Calculated properties

At the DFT (LDA) level, Ti3NiSi4 [#6] shows a volume per atom of 13.5 A^3/atom.
At the DFT-PBE level, Zr2AlP [#31] shows a volume per atom of 18.1 A^3/atom.
At the DFT-PBEsol level, PtNiGeSi [Pmc21] shows a volume per atom of 14.0 A^3/atom.
At the PET-OMat-S (machine-learned potential) level, ZrN [P63/mmc] shows a volume per atom of 12.1 A^3/atom. As measured, ZrN (Fm-3m) has a volume of 11.99 Å³/atom (diffraction).
According to DFT (r2SCAN), MnP-type palladium monogermanide has a volume per atom of 16.2 A^3/atom. In experiments on it, the volume is 15.75 Å³/atom (diffraction).
At the MACE-MPA-0 (machine-learned potential) level, NaBiSe2 [#227] shows a volume per atom of 27.5 A^3/atom.
According to DFT-PBEsol, tetragonal zirconium trialuminide has a volume per atom of 17.1 A^3/atom. Measurements on it find a volume of 17.26 Å³/atom (diffraction).
At the DFT-PBE level, GaSc3B2N6 [#8] shows a volume per atom of 10.8 A^3/atom.
At the MACE-MPA-0 (machine-learned potential) level, Hf2ZrC3 [#164] shows a volume per atom of 12.8 A^3/atom.
According to PET-OMat-S (machine-learned potential), InB5As6 [#6] has a volume per atom of 16.2 A^3/atom.
At the DFT-PBEsol level, aluminum [#139] shows a volume per atom of 16.2 A^3/atom. Measurements on Al (Fm-3m) find a volume of 16.41 Å³/atom (diffraction).
At the DFT-PBEsol level, HfGe2Si3N8 [Pm] shows a volume per atom of 12.0 A^3/atom.